DFT results

[PBE] Pt2Ni2SiGe3 (Pm), +2% biaxial strain in the (001) plane, other dimensions held: computed band gap = 0.00 eV
[GW (G0W0 from PBE)] tetragonal ordered In0.5Al0.5P (P-4m2), +0.5% (001) biaxial strain: computed band gap = 2.26 eV [experimental value: In0.5Al0.5P (zincblende random alloy, F-43m): smallest direct gap 2.6 eV (film, low-temperature optical absorption)]